Computed values

PBEsol run on α-cristobalite silicon(IV) oxide, +1% biaxial strain in the (100) plane finished: length of lattice vector c = 7.107 Å, ρ = 2.180 g/cm^3, average nearest-neighbor distance = 1.619 Å, shortest O nearest-neighbour distance = 1.619 Å, longest O–neighbour distance in the first coordination sphere = 1.620 Å, (100) out-of-plane strain = 0.107 %; vs measured: unstrained SiO2 (low cristobalite, P41212): density 2.3 g/cm³ (296 K); unstrained SiO2 (α-cristobalite, P41212): a = 4.978, c = 6.948 Å
PBEsol run on tetragonal Li2CdSiSe4 [I-4, tetragonal], +2.4% biaxial strain in the (001) plane finished: (001) out-of-plane strain = -3.349 %
GFN1-xTB (tight binding) run on orthorhombic ordered Si0.5Ge0.5 [Imm2, orthorhombic], +2% biaxial strain in the (001) plane, other dimensions held (remark: without LO-TO splitting) finished: highest Γ-point phonon frequency = 397 1/cm; vs measured: Si0.5Ge0.5 (diamond-type random alloy, Fd-3m): highest zone-centre phonon 490 cm⁻¹ (film, 300 K, Raman scattering)
BLYP run on Sr3AsSb [Pm-3m], at 1 GPa finished: calculated minimum direct band gap = 0.194 eV
PBE+D3(BJ) run on monoclinic silicon(IV) sulfide [P2_1/c, monoclinic], +1.5% biaxial strain in the (100) plane, other dimensions held (remark: without LO-TO splitting) finished: highest Γ-point phonon frequency = 588 1/cm; vs measured: unstrained SiS2 (bulk chain structure of edge-sharing tetrahedra, Ibam): highest zone-centre phonon 630 cm⁻¹ (Raman)
MACE-MPA-0 (machine-learned potential) run on rhombohedral InGaAl2O6 [R3, rhombohedral] finished: isotropic shear modulus μ (Hill approximation) = 94.83 GPa, Young's modulus (Voigt–Reuss–Hill average) = 244.9 GPa, elastic stiffness coefficient c11 = 356.9 GPa, elastic stiffness coefficient c12 = 149.6 GPa, elastic stiffness coefficient c13 = 108.5 GPa, elastic stiffness coefficient c33 = 319.1 GPa
vdW-DF-cx run on ZnGePAs [R3m], +2% biaxial strain in the (0001) plane finished: D(E) averaged from about 0.2 eV below to about 0.2 eV above E_F = 0.230 states/eV per atom, Fermi velocity averaged over the Fermi surface = 4.162 10⁵ m/s
PBE run on Zn2HfSnO6 [R3] finished: length of lattice vector a = 5.333 Å, length of lattice vector c = 14.37 Å, ρ = 7.371 g/cm^3, average nearest-neighbor distance = 2.018 Å
PBE run on trigonal ordered Mg0.5Zn0.5Te [P3m1, trigonal] finished: m_e* = 0.12 m₀
PBE run on orthorhombic RuIr2NbO8 [Cmm2, orthorhombic] finished: length of lattice vector a = 6.505 Å, unit-cell parameter b = 6.626 Å, length of lattice vector c = 6.226 Å, ρ = 8.743 g/cm^3, average nearest-neighbor distance = 1.992 Å, shortest Ru nearest-neighbour distance = 1.979 Å
PET-OMat-S (machine-learned potential) run on tetragonal AgS4Br [I4_1/a, tetragonal] (remark: doubtful: it relaxed to a cell whose proportions differ from the given one's by over 8%) finished: lowest zone-center optical phonon frequency (negative if imaginary) = -152.3 1/cm
PBEsol run on orthorhombic SrSnS3 [Pnma, orthorhombic], +3% uniaxial strain along [100] finished: longest Sn–neighbour distance in the first coordination sphere = 2.625 Å, average lateral strain = -0.923 %
RPBE run on monoclinic Ta5VN3 [Cm, monoclinic] finished: D(E) averaged from about 0.2 eV below to about 0.2 eV above E_F = 0.409 states/eV per atom
PBEsol run on rhombohedral NKN [R3, rhombohedral] finished: calculated minimum direct band gap = 3.985 eV
SevenNet-l3i5 (machine-learned potential) run on tetragonal Pb3ZrTi2O9 [P4mm, tetragonal], -1% biaxial strain in the (001) plane (remark: doubtful: it relaxed to a cell whose proportions differ from the given one's by over 8%) finished: average volume per atom = 15 Å³ per atom
PBE0 run on rhombohedral Sc3GaO6 [R3, rhombohedral], at 20 GPa finished: calculated minimum direct band gap = 6.901 eV